1. rhombohedral InGa4PSb4 (R3m): PET-OMat-S (machine-learned potential) (remark: without LO-TO splitting) maximum zone-center phonon frequency (no LO-TO splitting) 297 cm⁻¹
2. orthorhombic SnSi (Pmma): LDA arithmetic mean of the Voigt and Reuss shear moduli 39.69 GPa, Young's modulus (Voigt–Reuss–Hill average) 98.95 GPa
3. PbCdSn2S4 (C2/m): HSE06@PBE computed direct gap Eg,dir 1.147 eV
4. rhombohedral Ti5CN4 (R-3m), -1% biaxial strain in the (0001) plane: GFN1-xTB (tight binding) elastic strain energy 1.940 meV atom⁻¹, half-trace of the in-plane stress tensor (compression negative) -4.270 GPa
5. hexagonal Ti3C2Si (P63/mmc), +0.8% biaxial strain in the (0001) plane: PBEsol DOS near EF (about ±0.4 eV) 0.305 states/eV per atom, elastic strain energy 1.875 meV atom⁻¹, half-trace of the in-plane stress tensor (compression negative) 3.264 GPa
6. monoclinic Ta5WN3 (Cm): SCAN (remark: doubtful: it includes the strain energy of another functional's geometry) formation energy per atom -0.81 eV/atom
7. fcc Ir (Fm-3m): SCAN atomic volume 13.8 Å3/atom [measured: volume 14.15 Å³/atom (diffraction)]
8. half-Heusler ScPdSb: PBEsol computed direct gap Eg,dir 1.185 eV
9. PtSe2, ultrathin sheet, -0.5% uniaxial strain in its plane, at right angles to a shortest lattice vector: PBEsol (remark: without LO-TO splitting) maximum zone-center phonon frequency (no LO-TO splitting) 230 cm⁻¹
10. orthorhombic Al2TeS (Fmmm), at 2 GPa: r2SCAN computed energy gap 0.00 eV
11. tetragonal InAlP2 (P-4m2): r2SCAN atomic volume 23.0 Å3/atom
12. tetragonal BaSrHf2O6 (P4/mmm): LDA computed energy gap 3.54 eV
13. hexagonal Ru3Co (P-6m2), +1% biaxial strain in the (0001) plane: PBEsol a-axis lattice constant 2.686 Å, lattice parameter c 8.230 Å, mass per unit volume 11.69 g cm⁻³, mean nearest-neighbor separation 2.559 Å, minimum distance from Co to its nearest neighbors 2.541 Å, distance from cobalt to the furthest atom in its first coordination sphere 2.686 Å
14. fluorite HfH2 (Fm-3m): r2SCAN (remark: doubtful: the cell is unstable against strain in DFT) stiffness matrix element C11 103.3 GPa, stiffness matrix element C12 183.8 GPa, stiffness matrix element C44 -28.03 GPa
15. trigonal GaAlN2 (P3m1), +2% uniaxial strain along [0001]: PBEsol elastic strain energy 4.571 meV atom⁻¹, σ (uniaxial, tension positive) 6.867 GPa
16. tetragonal SrCaZr2O6 (P4/mmm): PBE formation energy per atom -3.21 eV/atom
17. rocksalt ZrN (Fm-3m): rev-vdW-DF2 (remark: without LO-TO splitting) maximum zone-center phonon frequency (no LO-TO splitting) 494 cm⁻¹
18. rhombohedral Al5Sb4Bi (R3m): PET-OMat-S+D3(BJ) (machine-learned potential) stiffness matrix element C44 24.19 GPa, Poisson's ratio (Voigt–Reuss–Hill average) 0.276, longitudinal sound velocity vl (polycrystalline) 4.352 km/s, polycrystalline shear wave velocity 2.420 km/s, elastic Debye temperature θD 259.1 K
19. monoclinic Au2AsPO8 (C2): HSEsol computed direct gap Eg,dir 3.316 eV
20. monoclinic Ag5In4Sn (Cm), +1% biaxial strain in the (010) plane: PBEsol atomic volume 21.0 Å3/atom
21. hexagonal ZnGeN2 (P-6m2): LDA+SOC (remark: doubtful) DOS near EF (about ±0.2 eV) 0.339 states/eV per atom
22. B2 WMo (Pm-3m), -4.5% uniaxial strain along [111]: PBE lowest zone-center optical phonon frequency (negative if imaginary) 173.6 cm⁻¹
23. Ge2C (P3m1): MACE-MPA-0 (machine-learned potential) atomic volume 15.3 Å3/atom
24. tetragonal SnSi4Ge5 (I-4m2): SCAN formation energy per atom 0.07 eV/atom
25. tetragonal HfVO4 (P-4m2): MACE-MPA-0 (machine-learned potential) lowest zone-center optical phonon frequency (negative if imaginary) -170.8 cm⁻¹
26. WReS2Se2 (P-6m2), at 2 GPa: LDA maximum spin magnetic moment on a single atom 0.000 μ_B, spin polarisation in the vicinity of the Fermi level -5.58 %
27. trigonal Sn2Pb4C3Ge3 (P3m1): LDA atomic volume 22.7 Å3/atom
28. tetragonal Pb2SSe (P4/mmm), +1% uniaxial strain along [001]: LAK atomic volume 29.9 Å3/atom
29. NaCdAsO4 (Pnma): PBEsol+U computed energy gap 2.04 eV
30. ilmenite ZnSnO3, +1% biaxial strain in the (10-10) plane: PBEsol elastic strain energy 1.405 meV atom⁻¹, half-trace of the in-plane stress tensor (compression negative) 2.148 GPa
31. trigonal Ga2BSb3 (P3m1), at 1.5 GPa: PBE atomic volume 25.3 Å3/atom
32. Ge5Si9 (Cm): PET-MAD-S 1.6 (machine-learned potential) arithmetic mean of the Voigt and Reuss shear moduli 50.27 GPa, Young's modulus (Voigt–Reuss–Hill average) 125.0 GPa, Poisson's ratio (Voigt–Reuss–Hill average) 0.244, HV (empirical estimate) 7.590 GPa, longitudinal sound velocity vl (polycrystalline) 6.532 km/s, polycrystalline shear wave velocity 3.803 km/s